First-principles data

Crystal & Symmetry & Case & Method & Remark & Calculated band gap [eV] & experimental value \\
\hline
hcp zinc metal & - & +2% strain along the [0001] axis, no transverse cell relaxation & r²SCAN & - & 0.00 & unstrained Zn (P63/mmc): band gap 0 eV (a metal, no gap) \\
ThSn & Pm-3m, cubic & - & PBEsol & - & 0.00 & - \\
sodium chromium oxide & C2/m, monoclinic & biaxial ε$_∥$ = -3%, (001) plane & PBEsol & - & 1.23 & - \\
In$_2$GaAlAs$_4$ & Pmm2, orthorhombic & biaxial ε$_∥$ = -0.8%, (100) plane & SCAN & - & 0.60 & - \\
aluminum orthophosphate & I-4, tetragonal & (001) plane strained biaxially by +2%, remaining dimensions unchanged & GW (G0W0 from PBE) & - & 8.92 & unstrained AlPO4 (phase not stated): optical gap 8.1 eV \\
PbZrO3 & I4/mcm & - & HSE06@PBE & - & 3.09 & - \\
YAlSe$_3$ & Imma, orthorhombic & - & PBE0@PBE & - & 2.07 & - \\
ScCrFeCoO$_6$ & R3, rhombohedral & +2.25% shear, axes [1-100] and [0001] & HSE06 & - & 3.07 & - \\
Pb$_2$SnTiO$_6$ & P4mm, tetragonal & uniaxial strain ε = -3% along [100] & LDA & - & 2.05 & - \\
barium tin oxide & Cmmm, orthorhombic & cell parameters taken from PbSnO$_3$ & PBEsol & - & 0.53 & unstrained BaSnO3 (perovskite, Pm-3m): band gap 3.1 eV \\
rutile hafnium dioxide & - & biaxial ε$_∥$ = +1%, (001) plane & HSE06@PBE & - & 5.67 & unstrained HfO2 (P21/c): band gap 5.9 eV \\
HfZrTi$_2$N$_4$ & Pmmm, orthorhombic & biaxial ε$_∥$ = +1.6%, (010) plane & PW91 & - & 0.00 & - \\
HfZr3O8 & Amm2 & +1.5% uniaxial strain along [010] & HSE06@PBE & - & 6.08 & - \\
NiIn2 & I4/mmm & - & PBE+SOC & - & 0.00 & - \\
CsCdI$_2$Br & Pmmm, orthorhombic & +2.4% strain along the [010] axis, no transverse cell relaxation & PBEsol & - & 1.33 & - \\
YSeH & P-6m2 & -1.2% uniaxial strain along [11-20] & HSE06@PBE & - & 2.37 & - \\
ScTiN$_2$ & P4/mmm, tetragonal & at p = 10 GPa & PBEsol & - & 0.00 & - \\
Ge$_3$Si & P-3m1, trigonal & (11-20) plane strained biaxially by +2%, remaining dimensions unchanged & PBE0 & doubtful: the step to a band edge, which was taken from another method's bands, may not hold here & 0.00 & - \\
TaNbS$_4$ & P-6m2, hexagonal & - & LDA & - & 0.00 & - \\
Sb$_8$Te$_3$Se$_9$ & Pm, monoclinic & +1% strain along the [010] axis, no transverse cell relaxation & optB88-vdW & - & 0.55 & - \\
GeSiO$_4$ & P321, trigonal & - & HSE03 & - & 5.58 & - \\
ScGa4Al3N8 & Pm & -1% uniaxial strain along [100] & r²SCAN & - & 3.16 & - \\
Ga$_4$PAs$_2$Sb & R3m, rhombohedral & - & vdW-DF-cx & - & 0.00 & - \\
SiTi & I-4m2, tetragonal & - & LAK & - & 0.00 & SiTi (Pnma): band gap 0 eV (metallic, no gap) \\